Computed values

* PtSb (#225): PBEsol compression modulus 142 GPa
* SiGe (P63/mmc): PBE compression modulus 73 GPa
* Be₃CoO₄ (#121): r2SCAN+rVV10 compression modulus 204 GPa
* ordered Sc₀.₁₂₅In₀.₈₇₅N (#12): GFN1-xTB (tight binding) compression modulus 71 GPa
* ordered Sn₀.₅Si₀.₅O₂ (#65): PBE compression modulus 205 GPa
* CGeSi14 (P-4m2): GFN1-xTB (tight binding) compression modulus 93 GPa
* ordered Al₀.₇₅Ga₀.₂₅P (#215): PBE compression modulus 81 GPa
* ordered SnS₀.₁₂₅Te₀.₈₇₅ (#47): PET-OMAD-S (machine-learned potential) compression modulus 50 GPa
* NbRu3O8 (Cmmm): SevenNet-l3i5 (machine-learned potential) compression modulus 250 GPa
* PbMg₄S₅ (#139): PET-MAD-S 1.6 (machine-learned potential) compression modulus 72 GPa
* BiAsO₄ (#65): MACE-MPA-0 (machine-learned potential) compression modulus 160 GPa
* InAlO₃ (#155): SevenNet-l3i5 (machine-learned potential) compression modulus 189 GPa
* Sn₂PbSiO₈ (#5): MACE-MPA-0+D3(BJ) (machine-learned potential) compression modulus 101 GPa
* zincblende TaC: PET-MAD-S 1.6 (machine-learned potential) compression modulus 225 GPa; vs expt.: TaC (Fm-3m): bulk modulus 330 GPa (298 K, isothermal)
* Co5PtNi4 (P3m1): PET-OMat-S (machine-learned potential) compression modulus 194 GPa
* Ca3Ru2O7 (I4/mmm): SevenNet-0 (machine-learned potential) compression modulus 152 GPa
* Mg₃SSeTe (#156): PET-OMat-S (machine-learned potential) compression modulus 42 GPa
* Y₃ScMg₄ (#229): PET-OMat-S (machine-learned potential) compression modulus 42 GPa
* wurtzite GaAs (P63mc): PBE compression modulus 62 GPa; vs expt.: GaAs (zincblende, F-43m): bulk modulus 77 GPa
* ordered Cd₀.₅Zn₀.₅SnO₃ (#146): PBEsol compression modulus 148 GPa
* W₂Ni (#225): EAM (force field) compression modulus 194 GPa
* LiBiF₆ (#148): PBEsol compression modulus 16 GPa
* MnFe₂Pd₂Ni₇ (#99): PET-OMat-S (machine-learned potential) compression modulus 164 GPa
* ordered AlTe₀.₅Se₀.₅ (#160): PET-MAD-S 1.6+D3(BJ) (machine-learned potential) compression modulus 26 GPa
* TiAs (F-43m): r2SCAN compression modulus 80 GPa
* InAl2F9 (P4/mmm): PET-MAD-S 1.6+D3(BJ) (machine-learned potential) compression modulus 118 GPa
* EuAg₃ (#225): PET-OMat-S (machine-learned potential) compression modulus 50 GPa
* WSe₃ (#191): PBE compression modulus 57 GPa
* VMo2N3 (R32): SevenNet-l3i5 (machine-learned potential) compression modulus 321 GPa
* ZrTiO4 (R-3m): rigid-ion Morse (force field) compression modulus 261 GPa; vs expt.: ZrTiO4 (columbite-type (alpha-PbO2), disordered cations, Pbcn): bulk modulus 144 GPa (ceramic, 300 K, high-pressure x-ray diffraction)
* ordered W₀.₅Mo₀.₅S₀.₅Se₁.₅ (#31): PET-MAD-S 1.6+D3(BJ) (machine-learned potential) compression modulus 43 GPa
* RuCoAl₂ (#123): SevenNet-0 (machine-learned potential) compression modulus 194 GPa